Computed values

We ran vdW-DF2 on monoclinic YLaNa₂Te₂S₂ (P2/m, no. 10) and found that its K0 is 30 GPa. We ran EAM (force field) on tetragonal intermetallic ZrTi₃Pt₄Pd₈ (I4/mmm, no. 139) and found that its K0 is 176 GPa. When monoclinic Ga₃SiCPN₂ (Pm, no. 6) is calculated with PET-OMat-S (machine-learned potential), the K0 is 135 GPa. When rhombohedral Zn₇S₂Te₅ (R3m, no. 160) is calculated with Stillinger-Weber (force field), the K0 is 78 GPa. When hexagonal vanadium molybdenum nitride (VMo₃N₄) (P6̄m2, no. 187) is calculated with PET-OMAD-S (machine-learned potential), the K0 is 327 GPa. We ran PBEsol on cubic nickel boride (Ni₂B) (Fm3̄m, no. 225) and found that its K0 is 252 GPa. In the lab, Ni2B (I4/mcm) shows a bulk modulus of 236.8 GPa (powder, high-pressure X-ray diffraction). We ran PBEsol on tetragonal intermetallic ZrIr₂In (I4/mmm, no. 139) and found that its K0 is 216 GPa. When Sr4MgZnSb2As2 (Cm) is calculated with MACE-MPA-0+D3(BJ) (machine-learned potential), the K0 is 41 GPa. When rhombohedral barium thallium oxide (BaTl₂O₂) (R3̄m, no. 166) is calculated with r²SCAN+D3(BJ), the K0 is 37 GPa. When triclinic intermetallic Co₂Rh₄Ni₅ (P1̄, no. 2) is calculated with MACE-MPA-0 (machine-learned potential), the K0 is 225 GPa. We ran PET-OMat-S (machine-learned potential) on tetragonal intermetallic Nb₂WMo (P4/mmm, no. 123) and found that its K0 is 220 GPa. When Ag2CdSiS4 (Pmn21) is calculated with MACE-MPA-0 (machine-learned potential), the K0 is 52 GPa.